hexagonal NaPSr (space group P-62m), (0001) plane strained biaxially by +0.5%
functional: DFT-PBE
remark: without LO-TO splitting
highest Γ-point phonon frequency: 235 cm⁻¹

Sc2InN3 (space group C2/m), -2.4% biaxial strain in the (001) plane
functional: SevenNet-0 (machine-learned potential)
atomic volume: 11.6 Å³ per atom

Mg2ZrSnO6 (space group Fm-3m)
functional: rSCAN
E_f: -2.26 eV per atom

MgZnO2 (space group P3m1)
functional: DFT (LDA)
atomic volume: 11.6 Å³ per atom

wurtzite CdS (space group P63mc), at 2 GPa
functional: DFT-PBEsol
lowest zone-centre optic mode frequency (negative when imaginary): 37.71 cm⁻¹

monoclinic GePd2Pt2Si3 (space group Pm), (001) plane strained biaxially by -2.4%
functional: rev-vdW-DF2
density of states within about 0.2 eV of the Fermi energy: 0.302 states/eV per atom

trigonal MgO4Zn3 (space group P3m1), (10-10) plane strained biaxially by -0.5%
functional: DFT-PBEsol
calculated E_gap: 0.97 eV
measured: MgO4Zn3 (alloy, P63mc): band gap 3.83 eV (film, optical absorption)

FePtPdNi (space group Pmmm), +2.4% biaxial strain in the (100) plane, other dimensions held
functional: DFT-PBEsol
density of states within about 0.2 eV of the Fermi energy: 0.881 states/eV per atom
spin polarization near the Fermi level: -57.92 %
largest atomic spin magnetic moment: 3.187 μ_B
strain energy per atom: 20.87 meV atom⁻¹
⟨σ_∥⟩ (tension positive): 10.21 GPa

hexagonal GeReTi (space group P-62m)
functional: SevenNet-0 (machine-learned potential)
G_VRH: 36.80 GPa
E_VRH: 103.9 GPa
elastic stiffness constant C11: 265.5 GPa
elastic stiffness constant C12: 197.8 GPa
elastic stiffness constant C13: 167.8 GPa
elastic stiffness constant C33: 207.6 GPa

cubic IrPt (space group Pm-3m), keeping the CoPt lattice
functional: DFT-PBE
density of states within about 0.2 eV of the Fermi energy: 1.339 states/eV per atom

SnS2, sheet
functional: DFT-PBEsol
calculated E_gap: 1.53 eV

orthorhombic Si4Ti3Zr (space group Pmm2)
functional: PET-OMAD-S (machine-learned potential)
atomic volume: 15.1 Å³ per atom

scheelite-type NaO4Re, keeping the AgReO4 lattice
functional: DFT-PBE
elastic stiffness constant C33: 44.91 GPa
elastic stiffness constant C44: 8.82 GPa
ν_VRH: 0.347
longitudinal acoustic velocity (polycrystalline average): 2.524 km/s
polycrystalline shear wave velocity: 1.222 km/s
θ_D from elastic constants: 165.6 K

rhombohedral ClNZr (space group R-3m), (0001) plane strained biaxially by -4.5%
functional: r2SCAN+D3(BJ)
strain component in the direction normal to (0001): 3.443 %

rhombohedral AlN4Sc3 (space group R-3m), ε_[0001] = -1.6%, uniaxial
functional: DFT-PBEsol
average lateral strain: 0.297 %

rhombohedral C5Si4Sn (space group R3m), (11-20) plane strained biaxially by +3.6%
functional: DFT-PBEsol
directionally averaged hole effective mass (harmonic mean): 0.561 m0
strain energy per atom: 42.14 meV atom⁻¹
⟨σ_∥⟩ (tension positive): 15.65 GPa